Calculated properties

PtSe (space group R3m, #160) (+3% biaxial strain in the (0001) plane) was studied in HSE06 hybrid DFT (remark: without LO-TO splitting), where its top optical phonon equals 220 cm-1. AgAlS$_2$ (space group P3m1, #156) (+1% biaxial strain in the (10-10) plane) was studied in DFT (PBEsol), where its lowest optical phonon at the zone centre (negative if imaginary) equals 39.21 cm⁻¹. Within r2SCAN meta-GGA, Ag$_2$BaGa$_2$ (space group I4/mmm, #139) is found to have a density of states within about 0.2 eV of the Fermi level of 0.503 states/eV per atom. Within DFT (PBEsol), Ir$_2$VZn (space group P4/mmm, #123) (at 4 GPa) (remark: without LO-TO splitting) is found to have a top optical phonon of 301 cm-1. D022 Al$_3$Ti (space group I4/mmm, #139) was studied in DFT (PBEsol), where its volume equals 16 Å³/atom. BaS3 (space group Cmcm) (on the lattice of BaSe3) was studied in M06-2X, where its calculated smallest direct gap equals 4.218 eV. Experimentally, BaS3 (P-421m) has an optical gap of 2.6 eV (give or take 0.1, at room temperature, from a Tauc plot of transmittance, on a polycrystalline film). Within r2SCAN meta-GGA, Mg$_2$Se$_3$TeZn$_2$ (space group Pm, #6) is found to have a volume of 26 Å³/atom. GeHf3O8 (space group P2/m) was studied in DFT (PBEsol), where its shear modulus (Hill average) equals 108.8 GPa, its Young's modulus (Hill average) equals 281.6 GPa, its Poisson's ratio (Hill average) equals 0.294, its longitudinal speed of sound in a polycrystal equals 6.525 km/s and its transverse speed of sound in a polycrystal equals 3.524 km/s. F$_3$KLi$_2$ (space group I4/mmm, #139) was studied in r2SCAN meta-GGA, where its calculated smallest direct gap equals 8.311 eV. Within DFT (PBEsol), IrRh$_2$V$_3$ (space group C2/m, #12) (remark: without LO-TO splitting) is found to have a top optical phonon of 252 cm-1. CsI2 (space group C2/m) (+2% biaxial strain in the (100) plane) was studied in PET-OMAD-S (machine-learned potential), where its energy relative to the unstrained cell equals 1.597 meV/atom and its mean in-plane stress, positive in tension equals 0.230 GPa. Y3Rh2Ag (space group P4/mmm) (+1.5% biaxial strain in the (001) plane) was studied in HSE06 hybrid DFT, where its calculated band gap equals 0.0 eV.